| crystal | space group | system | method | remark | result | measured |
|---|---|---|---|---|---|---|
| ordered Sn$_{0.5}$Ge$_{0.5}$O$_2$ | I$\bar{4}$m2 | - | r²SCAN | doubtful: two programs disagree under PBEsol | mean lattice thermal conductivity at 300 K 14.29 W/(m K); lattice thermal conductivity across the c axis at 300 K 15.21 W/(m K); lattice thermal conductivity along the c axis at 300 K 12.43 W/(m K); mean lattice thermal conductivity at 300 K with a single isotope of each element 14.50 W/(m K) | - |
| CaO | P63/mmc | - | PET-OMat-S+D3(BJ) (machine-learned potential) | - | mean lattice thermal conductivity at 300 K 18.88 W/(m K); lattice thermal conductivity across the c axis at 300 K 18.41 W/(m K); lattice thermal conductivity along the c axis at 300 K 19.81 W/(m K); mean lattice thermal conductivity at 300 K with a single isotope of each element 19.46 W/(m K) | CaO (Fm-3m): thermal conductivity 14 W/(m K) (ceramic, pore-free), thermal conductivity 27 W/(m K) (300 K), thermal conductivity 30 W/(m K) (300 K) |
| Zn$_4$SO$_3$ | P$\bar{4}$3m | - | r²SCAN | doubtful | mean lattice thermal conductivity at 300 K 20.80 W/(m K) | - |
| MgTe | F-43m | +2% uniaxial strain along [110] | PET-OMAD-S (machine-learned potential) | - | mean lattice thermal conductivity at 300 K 10.27 W/(m K); mean lattice thermal conductivity at 300 K with a single isotope of each element 10.61 W/(m K) | - |
| Al4AsSb3 | Amm2 | at 2 GPa | PET-OMat-S (machine-learned potential) | - | mean lattice thermal conductivity at 300 K 28.09 W/(m K); mean lattice thermal conductivity at 300 K with a single isotope of each element 28.60 W/(m K) | - |
| Zn3CdS4 | P-43m | - | r²SCAN | - | mean lattice thermal conductivity at 300 K 15.09 W/(m K); mean lattice thermal conductivity at 300 K with a single isotope of each element 15.88 W/(m K) | - |
| In3As2Sb | Imm2 | - | PET-MAD-S 1.6 (machine-learned potential) | - | mean lattice thermal conductivity at 300 K 11.94 W/(m K); mean lattice thermal conductivity at 300 K with a single isotope of each element 11.97 W/(m K) | - |
| ordered Cd$_{0.5}$Zn$_{0.5}$S | R3m | - | r²SCAN | doubtful | mean lattice thermal conductivity at 300 K 7.057 W/(m K); lattice thermal conductivity along the c axis at 300 K 5.534 W/(m K); mean lattice thermal conductivity at 300 K with a single isotope of each element 7.292 W/(m K) | - |
| MgZn$_2$O$_3$ | I$\bar{4}$m2 | -0.75% biaxial strain in the (110) plane | r²SCAN | - | mean lattice thermal conductivity at 300 K 33.85 W/(m K); lattice thermal conductivity across the c axis at 300 K 37.95 W/(m K); mean lattice thermal conductivity at 300 K with a single isotope of each element 36.62 W/(m K) | - |
| GaAlAsSb | Pmm2 | at 3 GPa | r²SCAN | - | mean lattice thermal conductivity at 300 K 39.43 W/(m K); mean lattice thermal conductivity at 300 K with a single isotope of each element 40.15 W/(m K) | - |
| Ca$_2$NBr | R$\bar{3}$m | - | PET-OMat-S+D3(BJ) (machine-learned potential) | - | mean lattice thermal conductivity at 300 K 5.792 W/(m K); lattice thermal conductivity across the c axis at 300 K 6.692 W/(m K); lattice thermal conductivity along the c axis at 300 K 3.991 W/(m K); mean lattice thermal conductivity at 300 K with a single isotope of each element 5.889 W/(m K) | - |
| Zr$_2$TiHfO$_8$ | C222 | - | r²SCAN | doubtful: two programs disagree under PBEsol | mean lattice thermal conductivity at 300 K 6.574 W/(m K); mean lattice thermal conductivity at 300 K with a single isotope of each element 6.596 W/(m K) | - |
| ordered Mg$_{0.5}$Hg$_{0.5}$S | R3m | - | GGA-PBEsol | doubtful: two programs disagree under PBEsol | mean lattice thermal conductivity at 300 K 3.676 W/(m K); lattice thermal conductivity along the c axis at 300 K 2.039 W/(m K); mean lattice thermal conductivity at 300 K with a single isotope of each element 3.726 W/(m K) | - |
| B$_2$NP | P$\bar{4}$m2 | +2.4% biaxial strain in the (001) plane | PET-OMat-S (machine-learned potential) | - | mean lattice thermal conductivity at 300 K 39.12 W/(m K); lattice thermal conductivity across the c axis at 300 K 41.97 W/(m K); lattice thermal conductivity along the c axis at 300 K 33.42 W/(m K); mean lattice thermal conductivity at 300 K with a single isotope of each element 40.38 W/(m K) | - |
| cubic ZnTe | - | -0.5% biaxial strain in the (001) plane | GGA-PBEsol | - | mean lattice thermal conductivity at 300 K 22.43 W/(m K); lattice thermal conductivity across the c axis at 300 K 22.33 W/(m K); lattice thermal conductivity along the c axis at 300 K 22.63 W/(m K); mean lattice thermal conductivity at 300 K with a single isotope of each element 23.67 W/(m K) | unstrained ZnTe (F-43m): thermal conductivity 18 W/(m K) (300 K), thermal conductivity 13.21 W/(m K) (295 K, photopyroelectric diffusivity and effusivity) |
| ordered CdSe$_{0.75}$S$_{0.25}$ | P$\bar{4}$3m | - | GGA-PBEsol | - | mean lattice thermal conductivity at 300 K 8.521 W/(m K); mean lattice thermal conductivity at 300 K with a single isotope of each element 8.801 W/(m K) | - |
| Li$_2$SrGeS$_4$ | I$\bar{4}$2m | - | PET-OMat-S (machine-learned potential) | - | mean lattice thermal conductivity at 300 K 2.459 W/(m K); lattice thermal conductivity across the c axis at 300 K 2.714 W/(m K); lattice thermal conductivity along the c axis at 300 K 1.948 W/(m K); mean lattice thermal conductivity at 300 K with a single isotope of each element 2.487 W/(m K) | - |
| ordered CdS$_{0.5}$Se$_{0.5}$ | I$\bar{4}$2d | - | PET-OMat-S (machine-learned potential) | - | mean lattice thermal conductivity at 300 K 10.18 W/(m K); lattice thermal conductivity across the c axis at 300 K 9.982 W/(m K); lattice thermal conductivity along the c axis at 300 K 10.57 W/(m K); mean lattice thermal conductivity at 300 K with a single isotope of each element 10.48 W/(m K) | - |
| Ca$_2$Zn$_3$O$_5$ | R$\bar{3}$m | - | r²SCAN | - | mean lattice thermal conductivity at 300 K 3.573 W/(m K); lattice thermal conductivity across the c axis at 300 K 3.902 W/(m K); lattice thermal conductivity along the c axis at 300 K 2.915 W/(m K); mean lattice thermal conductivity at 300 K with a single isotope of each element 3.595 W/(m K) | - |
| GeO2 | I41/amd | - | r²SCAN | - | mean lattice thermal conductivity at 300 K 36.72 W/(m K); lattice thermal conductivity across the c axis at 300 K 37.62 W/(m K); lattice thermal conductivity along the c axis at 300 K 34.92 W/(m K); mean lattice thermal conductivity at 300 K with a single isotope of each element 37.95 W/(m K) | GeO2 (P42/mnm): thermal conductivity 52.9 W/(m K) (film, 1100 nm, along c, 300 K, time-domain thermoreflectance) |
| Zr$_3$GeO$_8$ | I$\bar{4}$2m | - | PET-MAD-S 1.6 (machine-learned potential) | - | mean lattice thermal conductivity at 300 K 4.605 W/(m K); lattice thermal conductivity across the c axis at 300 K 5.069 W/(m K); lattice thermal conductivity along the c axis at 300 K 3.677 W/(m K); mean lattice thermal conductivity at 300 K with a single isotope of each element 4.638 W/(m K) | - |
| In2GaAlP4 | Amm2 | - | PET-OMAD-S (machine-learned potential) | - | mean lattice thermal conductivity at 300 K 31.97 W/(m K); mean lattice thermal conductivity at 300 K with a single isotope of each element 32.32 W/(m K) | - |
| AgAuAl$_2$O$_4$ | P$\bar{6}$m2 | at 10 GPa | PET-MAD-S 1.6 (machine-learned potential) | - | mean lattice thermal conductivity at 300 K 56.27 W/(m K); lattice thermal conductivity across the c axis at 300 K 67.65 W/(m K); lattice thermal conductivity along the c axis at 300 K 33.49 W/(m K); mean lattice thermal conductivity at 300 K with a single isotope of each element 56.76 W/(m K) | - |
| AlBN$_2$ | Pmn2$_1$ | - | PET-MAD-S 1.6+D3(BJ) (machine-learned potential) | - | mean lattice thermal conductivity at 300 K 69.52 W/(m K); mean lattice thermal conductivity at 300 K with a single isotope of each element 70.90 W/(m K) | - |